First-principles data

* C₂SiZr (R3m), +0.75% uniaxial deformation along [0001]: HSE06@PBE theoretical minimum direct band gap 1.767 eV
* clausthalite (PbSe): TPSS theoretical minimum direct band gap 0.428 eV; vs observed: smallest direct gap = 0.29 eV (rocksalt, 300 K)
* hexagonal La₂O₂S, +2.4% (0001) biaxial strain, out-of-plane dimension fixed: HSE06@PBE theoretical minimum direct band gap 4.762 eV
* rock-salt BaS, pressure: 6 GPa: PBE0 theoretical minimum direct band gap 3.714 eV; vs observed: BaS (NaCl type, Fm-3m) at ambient pressure: smallest direct gap = 3.94 eV (single crystal, 2 K, direct gap at X point)
* CaCl₂ (Fm3̄m): r2SCANh theoretical minimum direct band gap 6.160 eV; vs observed: CaCl2 (Pnnm): band gap = 10.5 eV (single crystal, XPS and quantum yield)
* AlN, pressure: 8 GPa: GW (G₀W₀@PBE) theoretical minimum direct band gap 6.170 eV; vs observed: AlN (P63mc) at ambient pressure: band gap = 6.23 eV (300 K)
* rock-salt SeSr: WC theoretical minimum direct band gap 2.630 eV; vs observed: smallest direct gap = 4.47 eV (NaCl structure, 2 K, at X)
* BeLiP (P4/nmm): PBEsol+D3(BJ) theoretical minimum direct band gap 1.681 eV
* löllingite (As₂Fe), pressure: 20 GPa: GW (G₀W₀@PBEsol) theoretical minimum direct band gap 0.773 eV
* hexagonal O₃Y₂ (P3̄m1): RPBE theoretical minimum direct band gap 4.805 eV; vs observed: O3Y2 (cubic, Ia-3): band gap = 5.6 eV
* GaP: GW (G₀W₀@PBE) theoretical minimum direct band gap 2.674 eV; vs observed: smallest direct gap = 2.78 eV (zincblende, 300 K)
* ordered Sc₀.₅In₀.₅N (P3m1): DFT-HSE06 theoretical minimum direct band gap 2.535 eV
* 3R-CuLaO₂: DFT-HSE06 theoretical minimum direct band gap 3.982 eV
* AlBP₂ (P4̄m2): PBE0 theoretical minimum direct band gap 2.250 eV
* ordered Ga₀.₅Al₀.₅N (R3m), +0.8% isotropic strain within the (0001) plane: DFT-PBE theoretical minimum direct band gap 2.739 eV
* rock-salt MgS, pressure: 15 GPa: DFT (LDA) theoretical minimum direct band gap 4.833 eV
* Nowotny–Juza AsLiMg, pressure: 10 GPa: DFT (LDA) theoretical minimum direct band gap 2.538 eV
* ClRb (Pm3̄m): PBEsol0 theoretical minimum direct band gap 7.162 eV; vs observed: ClRb (NaCl type, Fm-3m): band gap = 8.2 eV
* GeNiZr (F4̄3m), same cell size and shape as TiNiGe: MS2 theoretical minimum direct band gap 0.982 eV
* AlB₃N₄ (P4̄3m), shear strain of +3.38% between the [110] and [001] directions: GW (G₀W₀@PBE) theoretical minimum direct band gap 4.920 eV
* wurtzite MgO (P63mc): DFT-PBEsol theoretical minimum direct band gap 3.386 eV; vs observed: MgO (rock salt, Fm-3m): band gap = 7.83 eV
* antifluorite Li2Se (Fm-3m), -0.8% uniaxial strain along [001]: HSE06@PBE theoretical minimum direct band gap 4.418 eV
* cubic ILi, -2% uniaxial deformation along [001]: PBE+SOC theoretical minimum direct band gap 3.894 eV; vs observed: unstrained ILi (rock salt, Fm-3m): band gap = 6.1 eV (mostly low-temperature values)
* ordered Ge₀.₅Si₀.₅O₂ (I4̄): DFT (LDA) theoretical minimum direct band gap 4.810 eV